According to DFT (PBEsol), dibarium nitride in #166 has a lattice constant a of 3.941 Å, a lattice constant c of 22.47 Å, a density of 4.758 g/cm³, a mean distance to the nearest neighbour of 2.717 Å and a shortest distance between two atoms of 2.717 Å. Measurements on Ba2N (R-3m) find a = 4.029, c = 22.425 Å (293 K, diffraction).